Simulation summary

PBE run on La2YLuO6 (P21/c) finished: harmonic average of the effective mass of holes over crystal directions = 1.077 mₑ
LDA run on GaSbSe2Te, two-dimensional (2D) nanosheet, in-plane strain: +3%, biaxial (remark: doubtful) finished: electron affinity χ = 5.39 eV
GFN1-xTB (tight binding) run on Pb2SeTe (P4mm), -0.5% uniaxial strain along [001] finished: lowest optical-branch frequency at the BZ center (negative for an imaginary mode) = -29.16 cm⁻¹
PBEsol run on HfTiO4 (hafnium titanium oxide) (Pmc21), biaxially strained by -1.5% in the (100) plane (remark: without LO-TO splitting) finished: ω_max(Γ) = 972 cm⁻¹
rev-vdW-DF2 run on ZrHfPtSe6 (zirconium hafnium platinum selenide) (R3) finished: electron effective mass m* = 0.62 mₑ
r2SCAN run on HgTe (mercury telluride) (P3221), biaxially strained by +1% in the (0001) plane finished: V/N = 33.5 Å³ per atom; vs observed: unstrained HgTe (F-43m): volume = 34.01 Å³/atom (diffraction)
PBE run on Ba4SrZr5O15 (barium strontium zirconium oxide) (Cmmm), biaxially strained by +1.5% in the (001) plane (remark: doubtful) finished: harmonic average of the effective mass of holes over crystal directions = 1.357 mₑ
PBE run on LiO2 (lithium oxide) (Fd-3m) finished: computed VBM–CBM gap = 0.00 eV
SevenNet-0 (machine-learned potential) run on ZrNi4Zn intermetallic (F-43m), -0.8% [001] uniaxial strain finished: energy relative to the unstrained structure = 0.284 meV/atom, axial stress under uniaxial loading (tensile positive) = -0.868 GPa
AM05 run on body-centered cubic K finished: V/N = 71.6 Å³ per atom; vs observed: volume = 71.77 Å³/atom (66 K, diffraction)
r2SCAN+rVV10 run on Ge2SSe (P1) finished: electron effective mass m* = 0.28 mₑ
r2SCAN run on zincblende AlAs finished: harmonic average of the effective mass of holes over crystal directions = 0.268 mₑ
PBEsol run on Ru3NiCuAl3 intermetallic (Amm2) finished: ΔHf = -0.39 eV/atom
PBE run on In2PAs (R3m) finished: unit cell dimension a = 4.294 angstrom, c lattice constant = 21.05 angstrom, D_calc = 4.973 g/cm³, average nearest-neighbor distance = 2.607 angstrom
PET-MAD-S 1.6 (machine-learned potential) run on YPt2PbP (yttrium platinum lead phosphide) (P4/nmm) finished: lowest optical-branch frequency at the BZ center (negative for an imaginary mode) = -51.14 cm⁻¹
PBEsol run on Mg4CuGaO6 (magnesium copper gallium oxide) (P2/m) finished: bulk modulus B = 146 GPa